DFT results

At the GGA-PBEsol level, Ca2Ag3Au5P4 (Pm) shows an E_form of -0.35 eV atom⁻¹.
At the N12 level, the (100) facet of TaRuCu2 intermetallic (I4/mmm) (film 9.1 angstroms in thickness) (remark: doubtful: it includes the strain energy of another functional's geometry) shows a surface formation energy of 2.57 J m-2.
At the r²SCAN-L level, the neutral tellurium vacancy (VTe) in Zn4S3Te (P-4m2) (32-atom supercell, referenced to the pure elements) (remark: doubtful: it includes the strain energy of another functional's geometry) shows a defect formation enthalpy ΔH_f of 2.56 eV.
According to GGA-PBEsol, a (110) surface slab of Sn3AsTe2 (roughly 12 angstroms thick, using the ordered phase's crystallographic axes, outermost tin atoms replaced by titanium) (remark: doubtful) has a mean density of states in a window of roughly ±0.2 eV centred on E_F of 0.627 states/eV per atom.
At the GGA-PBEsol level, Ba2Sr2IrS6 (R32) shows an E_form of -1.60 eV atom⁻¹.
According to GGA-PBEsol, Pd6NiAg2Sn3 intermetallic (C2/m) has an E_form of -0.38 eV atom⁻¹.
According to GGA-PBEsol, tungsten substituting for molybdenum (WMo) in MoAl5 intermetallic (P6322) (1 in every 6 substituted) has a substitution energy E_sub of 0.49 eV.
At the r²SCAN level, the (110) facet of Ca5Ag4Zn intermetallic (P4/mmm) (film 5.2 angstroms in thickness) shows a ⟨d_NN⟩ of 2.990 Å, a separation of the film's two opposite outermost atomic planes of 2.921 Å and a shortest interatomic distance d_min of 2.977 Å.
According to PBEsol+SOC, the (100) facet of gadolinium copper silicide (GdCu2Si2) (I4/mmm) (film 4.0 angstroms in thickness) has a max. atomic spin moment m_s of 6.719 Bohr magnetons and a maximum absolute site-resolved orbital moment m_orb of 0.113 Bohr magnetons.
As measured, undoped Ba3V2O8 (R-3m) has an optical gap of 3.57 eV (powder, diffuse reflectance edge). According to HSE, titanium substituting for vanadium (Ti_V) in palmierite-type barium orthovanadate (1 in every 4 substituted) (remark: doubtful: the cells may differ in a second way, such as a distortion that only some of them made, so their differences needn't come from the stated change) has a calculated largest eigenvalue gap in the neighborhood of the Fermi level of 4.630 eV and a calculated E_gap (HOMO-LUMO) of 0.000 eV.
At the TASK level, a neutral Sb vacancy in Ba2Mg2Sb2O (P63/mmc) (42-atom cell) shows a max. atomic spin moment m_s of 0.028 Bohr magnetons.
According to r²SCAN, the neutral copper vacancy (VCu) in Hf3Cu2Zn3 intermetallic (P-62m) (supercell size: 24 atoms) has a mean density of states in a window of roughly ±0.4 eV centred on E_F of 0.760 states/eV per atom.